compound	space group	system	method	remark	result	measured
CdZnTe2	R3m	at 0.5 GPa	PET-OMat-S (machine-learned potential)	-	lowest q = 0 optical phonon frequency ν_opt (minus sign if imaginary) 31.94 cm-1	-
W3O5Se4	Amm2	-	optB88-vdW	-	computed E_gap 0.00 eV	-
ZrSiO₄	P4̄m2	lattice fixed to that of ZrTiO₄	PBEsol	-	computed direct gap E_g,dir 1.044 eV	-
W₂MoSi₆	C2/m	-	SevenNet-l3i5 (machine-learned potential)	-	G_VRH 98.48 GPa; polycrystalline Young's modulus (Hill) 256.3 GPa	-
VRuS₄	P2₁/c	at a pressure of 5 GPa	PBEsol	-	mean atomic volume 15.0 Å3/atom	-
Hf₂ZrTiN₄	P2/m	(001) biaxial strain, ε = -1.5%	PBEsol	-	lattice constant a 5.363 Å; lattice constant b 3.106 Å; cell length c 5.503 Å; mass density 10.58 g/cm3; mean nearest-neighbor separation 2.200 Å; minimum distance from Ti to its nearest neighbors 2.190 Å	-
BeBrCl	Pbam	-3% strain along [001], no Poisson relaxation	PBE+D3(BJ)	-	mean nearest-neighbor separation 2.072 Å; minimum distance from Br to its nearest neighbors 2.178 Å; maximum first-shell bond length around bromine 2.178 Å	-
Zn₄SSe₂Te	Ama2	-	PET-OMat-S (machine-learned potential)	-	compression modulus 54 GPa	-
AlGa₃O₆	R3̄	-	r2SCAN	-	electron band mass 0.29 mₑ	-
Sr₂LaRuO₆	R3̄	-	AM05	doubtful: the gap is so narrow that the bands may be crossed or inverted	computed E_gap 0.14 eV	-
Fe₇Ni	Im3̄m	under biaxial strain of +1.6% in the (111) plane, other dimensions fixed	EAM (force field)	-	energy relative to the unstrained structure 8.393 meV per atom; average in-plane stress (tensile positive) 7.029 GPa	-
Ga₄P₂AsSb	R3m	-	PBE	-	G_VRH 37.74 GPa; polycrystalline Young's modulus (Hill) 93.79 GPa; elastic stiffness c11 114.3 GPa; elastic stiffness c12 38.06 GPa; elastic stiffness c13 28.10 GPa; elastic stiffness c33 129.4 GPa	-
Sc₄COCl₄	-	nanosheet, isotropic in-plane strain of +3%	r2SCAN	-	electronic DOS in a window of about ±0.2 eV centered on the Fermi energy 0.331 states/eV per atom	-
CuNi₂O₃	Cmcm	-	PBE	-	mean atomic volume 9.5 Å3/atom	-
Na3AuO	Pm-3m	-	PBE	doubtful	lowest q = 0 optical phonon frequency ν_opt (minus sign if imaginary) 103.3 cm-1	-
MnCoNi₆	C2/m	(001) biaxial strain, ε = -1%	MACE-MPA-0 (machine-learned potential)	-	energy relative to the unstrained structure 2.258 meV per atom; average in-plane stress (tensile positive) -3.282 GPa	-
Li13Al5	P-3m1	-	r2SCAN	-	mean atomic volume 16.9 Å3/atom	-
Nb4CN2	I4/mmm	-	PBE	-	mean atomic volume 12.2 Å3/atom	-
CeAgCuGe₂	I4̄m2	(001) biaxial strain, ε = +0.5%	PBE	-	maximum local spin moment 0.659 Bohr magnetons; energy relative to the unstrained structure 0.404 meV per atom; average in-plane stress (tensile positive) 0.629 GPa	-
Tm4MgHgS8	F-43m	-	LDA	-	formation energy per atom -1.61 eV atom⁻¹	-
L12 AgAu₃	-	(001) biaxial strain, ε = +1.5%	PBEsol	-	mass density 17.09 g/cm3; mean nearest-neighbor separation 2.868 Å; minimum distance from Au to its nearest neighbors 2.868 Å; maximum first-shell bond length around gold 2.921 Å; ε_zz (z normal to the (001) plane) -2.226 %	-
CeRhAg₂In₃	P4̄m2	-	PBEsol	-	mean atomic volume 21.9 Å3/atom	-
CaCd₂Sb₂	P3̄m1	lattice fixed to that of CaMn₂Sb₂	PBE	-	mean nearest-neighbor separation 2.860 Å; ⟨d⟩ from the Cd site to its 7 NNs 2.977 Å	-
Ge3Sn	P3m1	-	r²SCAN+rVV10	-	electronic DOS in a window of about ±0.2 eV centered on the Fermi energy 0.049 states/eV per atom	-
Nb₄CN₃	Pmm2	at a pressure of 3 GPa	PET-OMat-S (machine-learned potential)	-	mean atomic volume 11.2 Å3/atom	-
Hf₂ZrTiO₈	P4̄2m	(001) biaxial strain, ε = +1.5%	PBEsol	-	lowest q = 0 optical phonon frequency ν_opt (minus sign if imaginary) 100.2 cm-1	-
Ga₆AlN₇	C2/m	(100) biaxial strain, ε = +1%	PBE	-	electron band mass 0.24 mₑ	-
LaCuOTe	P4/nmm	-	PBEsol	-	electron band mass 0.43 mₑ	-
BaMnSb₂	I4/mmm	ε_[110] = +0.75%, uniaxial	r2SCAN	-	net magnetization 0.00 μB/atom	-
MgZnGa4O8	F-43m	-	PBE0@PBE	-	computed E_gap 5.36 eV	Zn0.5Mg0.5Ga2O4 (alloy, spinel, Fd-3m): band gap = 4.75 eV (single crystal)
Ga2AlN3	P3m1	P3m1 order with 33% unlike pairs	LDA	-	computed direct gap E_g,dir 2.364 eV	Ga2AlN3 (alloy, P63mc): band gap = 4.09 eV (film, photoluminescence peak)
BiAs	F4̄3m	-	PBEsol	-	mean atomic volume 36.0 Å3/atom	-